Formula; Symmetry; System; Method; Remark; Result; experiment
Nb2VRe; P2/m; +2% uniaxial strain along [010], other dimensions held; PET-OMat-S (machine-learned potential); -; lowest optical phonon at the zone centre (negative if imaginary) 136.7 cm⁻¹; -
LiNa2CuSe2; P-6m2; +1% biaxial strain in the (0001) plane, other dimensions held; SevenNet-l3i5 (machine-learned potential); -; lowest optical phonon at the zone centre (negative if imaginary) 43.61 cm⁻¹; -
HfSiC2; P63mc; -; PET-OMat-S (machine-learned potential); -; lowest optical phonon at the zone centre (negative if imaginary) 41.65 cm⁻¹; -
CSi2N4; P21/m; +1% uniaxial strain along [010]; MACE-MPA-0 (machine-learned potential); -; lowest optical phonon at the zone centre (negative if imaginary) -350.6 cm⁻¹; -
HfTe2I2; -; 2D sheet; r²SCAN; -; lowest optical phonon at the zone centre (negative if imaginary) 41.32 cm⁻¹; -
KCuH3; I4/mcm; +1.5% biaxial strain in the (001) plane; PET-OMAD-S (machine-learned potential); -; lowest optical phonon at the zone centre (negative if imaginary) 93.10 cm⁻¹; -
W2MoReS8; P3m1; -; GFN1-xTB (tight binding); doubtful: it relaxed to a cell whose proportions differ from the given one's by over 8%; lowest optical phonon at the zone centre (negative if imaginary) 12.85 cm⁻¹; -
CoCl2; -; sheet, +2% uniaxial strain in its plane, at right angles to a shortest lattice vector; GGA-PBE; -; lowest optical phonon at the zone centre (negative if imaginary) 146.4 cm⁻¹; -
YInN2; P-3m1; -; PET-OMat-S (machine-learned potential); -; lowest optical phonon at the zone centre (negative if imaginary) 60.47 cm⁻¹; -
ThNi2; Fd-3m; -; MACE-MPA-0 (machine-learned potential); -; lowest optical phonon at the zone centre (negative if imaginary) 58.43 cm⁻¹; -
In6PAs4Sb; Pm; -; PET-OMAD-S+D3(BJ) (machine-learned potential); -; lowest optical phonon at the zone centre (negative if imaginary) 28.75 cm⁻¹; -
β-HfNCl; -; +1.5% biaxial strain in the (0001) plane, other dimensions held; PBE+D3(BJ); -; "lowest optical phonon at the zone centre (negative if imaginary) 107.2 cm⁻¹; mean electronic relative permittivity 5.046; long-wavelength refractive index (mean over directions) 2.246; birefringence (extraordinary less ordinary index) -0.372"; -
InAlO2; P63/mmc; -; MACE-MPA-0 (machine-learned potential); -; lowest optical phonon at the zone centre (negative if imaginary) 47.68 cm⁻¹; -
Rb2PtF6; P-3m1; on the lattice of K2PtF6; GGA-PBE; -; "lowest optical phonon at the zone centre (negative if imaginary) 79.14 cm⁻¹; mean electronic relative permittivity 2.482; long-wavelength refractive index (mean over directions) 1.575; birefringence (extraordinary less ordinary index) -0.039"; unstrained Rb2PtF6 (P-3m1): refractive index 1.512 (powder, at 589 nm, along c, grain immersion in white light)
BN; -; sheet, +2% biaxial strain in its plane; Tersoff (force field); -; lowest optical phonon at the zone centre (negative if imaginary) 893.1 cm⁻¹; -
rutile-type ZrO2; -; -; PET-OMat-S (machine-learned potential); -; lowest optical phonon at the zone centre (negative if imaginary) 78.22 cm⁻¹; -
AlBN2; P3m1; +1.5% shear strain between [1-100] and [11-20]; PET-MAD-S 1.6 (machine-learned potential); -; lowest optical phonon at the zone centre (negative if imaginary) 317.3 cm⁻¹; -
Ge3SiO8; R-3; -; GGA-PBEsol; -; "lowest optical phonon at the zone centre (negative if imaginary) 177.0 cm⁻¹; mean electronic relative permittivity 5.157; long-wavelength refractive index (mean over directions) 2.271"; -
Na4IrO4; I4/m; -; PET-OMAD-S (machine-learned potential); -; lowest optical phonon at the zone centre (negative if imaginary) 151.8 cm⁻¹; -
marcasite-type RuSb2; Pnnm; +1% biaxial strain in the (001) plane; rev-vdW-DF2; -; lowest optical phonon at the zone centre (negative if imaginary) 87.02 cm⁻¹; -
GaSBr; -; 2D sheet; vdW-DF-cx; -; lowest optical phonon at the zone centre (negative if imaginary) 53.91 cm⁻¹; -
ZnSiN2; R3m; +2.4% biaxial strain in the (0001) plane, other dimensions held; GGA-PBEsol; -; lowest optical phonon at the zone centre (negative if imaginary) 167.2 cm⁻¹; -
ZrNbCN; P4/mmm; -; PET-MAD-S 1.6 (machine-learned potential); -; lowest optical phonon at the zone centre (negative if imaginary) 170.8 cm⁻¹; -
MoWN2; P-6; -; SevenNet-l3i5 (machine-learned potential); -; lowest optical phonon at the zone centre (negative if imaginary) -123.2 cm⁻¹; -